Calculated properties

## trigonal NiAg₂CuAl₄ [P3m1]
vdW-DF-C09 results
density of states within about 0.2 eV of the Fermi level: 0.200 states/eV per atom

## tetragonal Fr₂NiH₄ [I4/mmm], at 3 GPa
r2SCAN+rVV10 results
electron effective mass: 0.43 electron masses

## cubic KBaAs [F4̄3m], on the lattice of KBaSb
hybrid DFT (HSE06) results
calculated band gap: 1.20 eV

## tetragonal Sc₅IrIn₄ [P4/mmm], +0.5% biaxial strain in the (001) plane
DFT (r2SCAN) results
strain normal to the (001) plane: -0.676 %

## orthorhombic MoIr [Pmma], on the lattice of NbIr
DFT (PBEsol) results
calculated band gap: 0.00 eV

## tetragonal W₂Mn₄GeSi [P4/mmm]
DFT-LDA results
remark: doubtful: it includes the strain energy of another functional's geometry
formation energy: -0.18 eV per atom

## rhombohedral Al₄N₃P [R3m]
DFT (PBEsol) results
formation energy: -1.03 eV per atom

## orthorhombic B₅Al₃PSb₇ [Pmm2], -1.6% uniaxial strain along [100]
DFT (PBEsol) results
density of states within about 0.4 eV of the Fermi level: 0.120 states/eV per atom
energy relative to the unstrained cell: 1.499 meV/atom
uniaxial stress, positive in tension: -1.613 GPa

## monoclinic C₁₈H₁₄N₂O₂S₂ [P2₁/c]
r2SCAN+D3(BJ) results
formation energy: -0.11 eV per atom

## orthorhombic Hf₃Pb [Cmcm]
SevenNet-0 (machine-learned potential) results
remark: doubtful
formation energy: -0.02 eV per atom

## monoclinic LaRuAl [C2/m]
AM05 results
density of states within about 0.2 eV of the Fermi level: 0.625 states/eV per atom

## rhombohedral NaZnF₃ [R3c]
DFT-LDA results
remark: without LO-TO splitting
highest zone-center phonon: 536 cm⁻¹

## Nb4CrB6 [Cmmm]
DFT (r2SCAN) results
magnetic moment: 0.19 μB per atom

## monoclinic C₁₃H₁₀N₄Te₅ [C2]
r2SCAN+D3(BJ) results
calculated band gap: 1.37 eV

## trigonal Fe₂In₃ [P3̄m1]
DFT-LDA results
orbital moment of the most magnetic element: 0.097 μB
Poisson's ratio (Hill average): 0.348
longitudinal speed of sound in a polycrystal: 4.159 km/s
transverse speed of sound in a polycrystal: 2.008 km/s
elastic Debye temperature: 258.9 K

## rhombohedral Pd₃Cu₂ [R3̄m]
DFT-LDA results
density of states within about 0.2 eV of the Fermi level: 1.026 states/eV per atom

## tetragonal K₂SeF₂Cl₄ [I4/mmm]
hybrid DFT (HSE06) results
formation energy: -1.47 eV per atom

## La4Cu4O4SSe3 [P4mm], +0.8% uniaxial strain along [110]
DFT (r2SCAN) results
mean transverse strain: -0.242 %

## cubic Sr₂FeZnO₆ [Fm3̄m], at 6 GPa
DFT (r2SCAN) results
volume: 11.2 Å³ per atom

## triclinic IAtCl₂ [P1̄], at 1 GPa
HSE06+D3 results
calculated band gap: 1.27 eV

## ZrSnTe10 [Amm2], at 4 GPa
r2SCAN+rVV10 results
volume: 30.3 Å³ per atom

## trigonal Ga₇AlTe₃Se₅ [P3m1], -0.75% biaxial strain in the (0001) plane
MACE-MPA-0+D3(BJ) (machine-learned potential) results
volume: 26.1 Å³ per atom

## rhombohedral InAl₄As₄Sb [R3m], -0.5% biaxial strain in the (0001) plane
GFN1-xTB (tight binding) results
volume: 23.1 Å³ per atom

## monoclinic La₂YLuO₆ [Pm]
MACE-MPA-0 (machine-learned potential) results
formation energy: -3.63 eV per atom

## tetragonal CaIr₂In₂ [I4/mmm], +1% uniaxial strain along [001]
v2-sregTM results
density of states within about 0.2 eV of the Fermi level: 0.446 states/eV per atom

## ε-FeSi [P2₁3], -4.5% biaxial strain in the (110) plane, other dimensions held
hybrid DFT (HSE06) results
calculated smallest direct gap: 1.460 eV
median energy of the optical transitions: 4.944 eV
energy relative to the unstrained cell: 99.33 meV/atom
mean in-plane stress, positive in tension: -37.33 GPa
experiment: unstrained FeSi (cubic FeSi (B20), P213): smallest direct gap 0.07 eV (single crystal, 7 K, spectroscopic ellipsometry)

## Sc2S3 [Fddd]
DFT (PBEsol) results
median energy of the optical transitions: 4.060 eV

## Ga2Al3AsSb4 [Cm], +1% uniaxial strain along [010]
hybrid DFT (HSE06) results
calculated band gap: 1.12 eV

## TiInF6 [R-3m]
DFT (PBEsol) results
formation energy: -2.77 eV per atom

## LiAgAl2Sn2Se8 [Imm2]
evGW0@PBEsol results
onset of strong absorption (10 per μm): 2.714 eV
reflectance at 589 nm: 24.46 %
refractive index at 589 nm: 2.910
extinction coefficient at 589 nm: 0.349
refractive index at 193 nm: 2.125
extinction coefficient at 193 nm: 2.336

## orthorhombic Lu₂SeO₅ [Aem2], on the lattice of Bi2SeO5
r2SCAN+D3(BJ) results
mean distance to the nearest neighbour: 1.914 Å
mean distance from the Lu site to its first shell of neighbours: 2.172 Å

## monoclinic In₃Te₄ [C2/m]
DFT (PBEsol) results
density: 6.536 g/cm³
mean distance to the nearest neighbour: 2.938 Å
lattice constant a: 15.06 Å
lattice constant b: 4.254 Å
lattice constant c: 7.336 Å
β of the conventional cell: 112.4 °